Computed values

DFT-r2SCAN predicts that Sn₅Pd₃Na₂ (#36) has an energy of formation of -0.4 eV/atom. r2SCAN+rVV10 gives SnPd₂Se₃ (#164) an energy of formation of -0.4 eV/atom. r2SCAN+rVV10 predicts that La2Ni2Zn (Immm) has an energy of formation of -0.3 eV/atom. optB86b-vdW predicts that MoNbS₄ (#187) has an energy of formation of -1.0 eV/atom. DFT-r2SCAN gives H-phase Ti₂CS an energy of formation of -1.4 eV/atom. r2SCAN+rVV10 gives Mo5Cr11 (Pm) (no spin) an energy of formation of 0.3 eV/atom. DFT-r2SCAN gives Ca₂PO₃N (#62) an energy of formation of -2.6 eV/atom. DFT-r2SCAN gives GaNb₆C₄ (#194) an energy of formation of -0.6 eV/atom. DFT-r2SCAN predicts that InRu₄Zr₃ (#166) has an energy of formation of -0.6 eV/atom. DFT-r2SCAN predicts that Ho3OsO7 (C2221) has an energy of formation of -3.1 eV/atom. r2SCAN+U gives CuSmLaBaO₅ (#65) an energy of formation of -3.0 eV/atom. DFT-HSE06 gives Ba₂MgB₂O₆ (#166) an energy of formation of -2.9 eV/atom. DFT-r2SCAN gives Sc₃Te₂S₂ (#166) an energy of formation of -1.7 eV/atom. DFT-r2SCAN gives Mn₅B₆ (#65) an energy of formation of -0.4 eV/atom. DFT-r2SCAN predicts that GaHg₂LiS₄ (#121) has an energy of formation of -0.7 eV/atom. DFT-r2SCAN gives Ir₃Fe (#221) an energy of formation of -0.1 eV/atom. r2SCAN+rVV10 gives P2-type CoNaO₂ an energy of formation of -1.6 eV/atom. DFT-HSE06 gives Na3LaO3 (P-31m) an energy of formation of -1.9 eV/atom. DFT-HSE06 gives Cd₂SeS (#122) an energy of formation of -0.8 eV/atom. DFT-HSE06 gives RhLa₃O₆ (#148) an energy of formation of -2.9 eV/atom. r2SCAN+U predicts that Mn₂Ba₃O₈ (#166) has an energy of formation of -2.5 eV/atom. DFT-r2SCAN gives MgLaB₅O₁₀ (#14) an energy of formation of -2.9 eV/atom. r2SCAN+rVV10 predicts that SmKS₂ (#166) has an energy of formation of -2.2 eV/atom. r2SCAN+rVV10 gives Tm₂GeTe (#166) an energy of formation of -1.4 eV/atom. DFT-r2SCAN gives Dy3NiSn3 (Imm2) an energy of formation of -0.7 eV/atom. rev-vdW-DF2 gives SbS (#164) an energy of formation of -0.2 eV/atom. r2SCAN+rVV10 predicts that V₂Ca₃O₈ (#12) has an energy of formation of -3.1 eV/atom. Experimentally, V2Ca3O8 (R3c) has a formation enthalpy of -3780 kJ/mol (298 K, thermochemical tables). DFT-r2SCAN predicts that WTi₃ (#225) has an energy of formation of 0.1 eV/atom. DFT-r2SCAN predicts that Hf2AlN MAX phase (P63/mmc) has an energy of formation of -1.2 eV/atom. DFT-r2SCAN gives CuPdSr (#62) an energy of formation of -0.3 eV/atom. DFT-r2SCAN gives PdSr₂O₃ (#71) an energy of formation of -2.3 eV/atom. OFR2 predicts that GaAg₅ (#12) has an energy of formation of 0.0 eV/atom.